Ruddlesden-Popper distrontium titanate
functional: DFT (r2SCAN)
enthalpy of formation: -3.35 eV/atom
experimental value: formation enthalpy = -2288 kJ/mol (298 K, Kubaschewski's thermochemical tables)

Ag16Mg7ZnGe8O32 (I-4), (100) surface
functional: DFT (r2SCAN)
remark: perhaps lowered by a distortion
surface energy per unit area: 1.07 J m-2

silver diphosphide (P2$_1$/c, no. 14)
functional: evGW0
calculated band gap E$_g$: 1.22 eV

(101) La$_4$SiO$_2$ surface (I4/mmm, no. 139)
functional: DFT (r2SCAN)
surface energy per unit area: 0.82 J m-2

Al$_2$Pr$_2$Ge (Immm, no. 71)
functional: DFT (r2SCAN)
remark: 4f levels left out
calculated band gap E$_g$: 0.00 eV

ordered Ga$_{0.5}$Al$_{0.5}$P (P-4m2, no. 115)
functional: HSE06+D3
enthalpy of formation: -0.59 eV/atom

Sn$_7$HfO$_{16}$ (Immm, no. 71)
functional: r2SCANh
mass density: 7.27 g/cm³
E$_{hull}$ (compound itself excluded from the hull): 13 meV/atom

Y2Si4CN6 (P21/c), site: Y1
functional: r2SCAN+U, at the excited state's structure
E$_{CBM}$ − E(Ce³⁺ 5d): 0.84 eV

Sb2O2(SeO3) (Aem2)
functional: r2SCAN+rVV10
mean atomic volume: 14.8 Å3/atom

Ag1 Co1 Zr4 (P4/mmm)
functional: DFT (r2SCAN)
mean atomic volume: 20.0 Å3/atom

CaLa2Bi2 (P4/mbm), (310) surface
functional: r2SCAN+rVV10
electron work function: 3.37 eV

ZnNiGe2O6 (C2/c)
functional: r2SCAN+U
enthalpy of formation: -1.75 eV/atom

Rh$_3$U$_2$Ge$_5$ (Cmc2$_1$, no. 36)
functional: DFT (r2SCAN)
surface energy of the most stable facet and termination: 1.00 J m-2
WF of the most easily formed facet in its most stable termination: 4.40 eV

Cr$_2$Y$_2$O$_7$ pyrochlore
functional: DFT (r2SCAN)
maximum local magnetic moment: 1.78 μ_B
magnetisation μ$_{0M}$: 0.38 T
spin polarization ratio at the Fermi energy (absolute value): 100 %
energy of the lowest non-ferromagnetic order relative to the ferromagnetic state: 38.9 meV per magnetic atom

Al$_4$Co$_2$Fe (I4/mmm, no. 139)
functional: DFT (r2SCAN)
mass density: 5.13 g/cm³
E$_{hull}$ (compound itself excluded from the hull): 91 meV/atom
crystal binding energy relative to isolated atoms: 4.39 eV/atom
density of states at the Fermi energy: 0.21 per eV per atom

marcasite-type osmium diantimonide, elements: metals
functional: r2SCAN+rVV10
remark: another defect is cheaper
lowest E$_f$ (antisite pair): 5.89 eV